Formula	Space group	System	Method	Result	expt.
CaLuScTe<sub>2</sub>Se<sub>2</sub>	P2/m, monoclinic	-	PET-OMat-S (machine-learned potential)	isotropic shear modulus μ (Hill approximation) 25.03 GPa; Young's modulus E in the Hill approximation 61.80 GPa; isotropic Poisson ratio (VRH) 0.234; longitudinal acoustic velocity (polycrystalline average) 3.664 km/s; speed of sound (shear waves, polycrystal) 2.158 km/s; θ<sub>D</sub>^el 229.9 K	-
Lu<sub>2</sub>In<sub>3</sub>Zn<sub>3</sub>	Pmm2, orthorhombic	-	PET-OMAD-S (machine-learned potential)	isotropic shear modulus μ (Hill approximation) 25.98 GPa; Young's modulus E in the Hill approximation 69.03 GPa	-
Al<sub>3</sub>PAs<sub>2</sub>	P3m1, trigonal	-	GFN1-xTB (tight binding)	isotropic shear modulus μ (Hill approximation) 31.05 GPa; Young's modulus E in the Hill approximation 80.89 GPa; elastic modulus C<sub>11</sub> 117.8 GPa; elastic modulus C<sub>12</sub> 47.86 GPa; elastic modulus C<sub>13</sub> 39.34 GPa; elastic modulus C<sub>33</sub> 125.9 GPa	-
Ga<sub>2</sub>AlAs<sub>3</sub>	Cm, monoclinic	Cm-type order, 50% pairs of dissimilar atoms	SevenNet-0 (machine-learned potential)	isotropic shear modulus μ (Hill approximation) 28.76 GPa; Young's modulus E in the Hill approximation 74.57 GPa	-
zinc-blende InSb	F-43m	-	DFT-LDA	isotropic shear modulus μ (Hill approximation) 22.57 GPa; Young's modulus E in the Hill approximation 58.28 GPa; elastic modulus C<sub>11</sub> 66.59 GPa; elastic modulus C<sub>12</sub> 36.45 GPa; elastic modulus C<sub>44</sub> 29.59 GPa; isotropic Poisson ratio (VRH) 0.291	shear modulus = 24.2 GPa (zincblende, isotropic polycrystal average), Young's modulus = 61.9 GPa (zincblende, isotropic polycrystal average), C11 = 66.2 GPa, C12 = 36.5 GPa (300 K), C44 = 30 GPa (cubic, single crystal, 298 K, adiabatic), Poisson's ratio = 0.298 (isotropic average of measured elastic constants)
TiTaSi<sub>2</sub>	Pmm2, orthorhombic	-	MACE-MPA-0 (machine-learned potential)	isotropic shear modulus μ (Hill approximation) 47.12 GPa; Young's modulus E in the Hill approximation 124.5 GPa; isotropic Poisson ratio (VRH) 0.321; longitudinal acoustic velocity (polycrystalline average) 4.787 km/s; speed of sound (shear waves, polycrystal) 2.458 km/s; θ<sub>D</sub>^el 331.1 K	-
KTiAsCl2	P-6m2	-	PET-OMat-S (machine-learned potential)	isotropic shear modulus μ (Hill approximation) 9.06 GPa; Young's modulus E in the Hill approximation 24.92 GPa; elastic modulus C<sub>11</sub> 49.12 GPa; elastic modulus C<sub>12</sub> 44.03 GPa; elastic modulus C<sub>13</sub> 14.28 GPa; elastic modulus C<sub>33</sub> 59.96 GPa	-
Al<sub>3</sub>PN<sub>2</sub>	Cmc2<sub>1</sub>, orthorhombic	-	GGA-PBEsol	isotropic shear modulus μ (Hill approximation) 79.11 GPa; Young's modulus E in the Hill approximation 202.2 GPa; isotropic Poisson ratio (VRH) 0.278; theoretical Vickers hardness (H<sub>v</sub>, empirical model) 11.95 GPa; longitudinal acoustic velocity (polycrystalline average) 9.287 km/s	-